Calculated properties

1. Li2CoOSe (space group Pmma): DFT-r2SCAN volume 12.2 Å^3/atom
2. Hf-Nb-Re compound Hf2NbRe3 (space group Ama2): DFT-r2SCAN enthalpy of formation -0.40 eV per atom
3. calcium gadolinium titanium oxide (CaGdTi2O6) (space group Pmn2_1): DFT-r2SCAN shear modulus 96 GPa, Young modulus 248 GPa
4. Mg-Mn-Al compound MgMnAl (space group Imma): DFT-r2SCAN calculated band gap 0.00 eV
5. Zr-Mn-Fe-Pt compound ZrMnFePt5 (space group P4/mmm): DFT-r2SCAN net magnetic moment μ 0.16 μB per atom
6. vanadium boride (V3B2) (space group P4/mbm): DFT-PBE volume 9.9 Å^3/atom; vs experimental value: volume 10.02 Å³/atom (diffraction)
7. Cs2LiAsO4 (space group I-4): DFT-r2SCAN volume 17.9 Å^3/atom; vs experimental value: Cs2LiAsO4 (Cmc21): volume 18.69 Å³/atom (diffraction)
8. lithiophilite (LiMnPO4): DFT-r2SCAN net magnetic moment μ 0.00 μB per atom
9. zinc indium chromium telluride (Zn2InCrTe4) (space group P-3m1): r2SCAN+rVV10 volume 28.1 Å^3/atom
10. cubic perovskite LaScO3 (space group Pm-3m): DFT-r2SCAN mass per unit volume 5.80 g/cc, E_compound − E_competing phases 186 meV atom⁻¹, E_coh per atom 6.94 eV per atom; vs experimental value: LaScO3 (perovskite, Pnma): density 5.786 g/cm³ (from unit-cell volume)
11. iron nitride (Fe8N7) (space group P-42m): DFT-r2SCAN volume 11.1 Å^3/atom
12. Ba6PdHg3 (space group Immm): DFT-r2SCAN volume 40.0 Å^3/atom
13. Ta-V-Al compound Ta4V5Al3 (space group Amm2): DFT-r2SCAN volume 15.2 Å^3/atom
14. Li-Gd-Pb compound LiGdPb (space group P6_3mc): DFT-r2SCAN enthalpy of formation -0.64 eV per atom
15. RbGeBr3 (space group R3m): r2SCAN+rVV10 mass per unit volume 3.92 g/cc, E_compound − E_competing phases 19 meV atom⁻¹, E_coh per atom 3.02 eV per atom
16. alpha-CsCl (space group Pm-3m): DD-r2SCANH with spin-orbit coupling energy by which the lowest direct gap exceeds the band gap with the DD-r2SCANH functional 0.00 eV
17. SrLu2PtO5 (space group P4212): r2SCAN+rVV10 mass per unit volume 10.19 g/cc, E_coh per atom 6.47 eV per atom
18. zirconium titanium iodide (Zr2TiI6) (space group P2_1/m): r2SCAN+rVV10 volume 32.2 Å^3/atom
19. potassium arsenide (K2As) (space group R-3m): a fit to the RPA's screening (on r2SCAN's bands) screening wavenumber 1.06 Å⁻¹
20. radium hafnium oxide (RaHfO3) (space group Pm-3m), start: r²SCAN: GW (G0W0@r2SCAN) calculated band gap 5.69 eV
21. cobalt nickel hydride (CoNiH2) (space group P4/mmm), non-spin-polarized: DFT-r2SCAN enthalpy of formation 0.15 eV per atom
22. aluminum vanadium oxide (Al2V6O9) (space group C2/m): r2SCAN+U mass per unit volume 5.02 g/cc, E_compound − E_competing phases 170 meV atom⁻¹
23. Sc-Pt-In compound Sc2Pt2In (space group C2/c): DFT-r2SCAN enthalpy of formation -1.04 eV per atom
24. ordered Sr0.5Ca2.5P2 (space group P-3m1): LAK calculated band gap 2.20 eV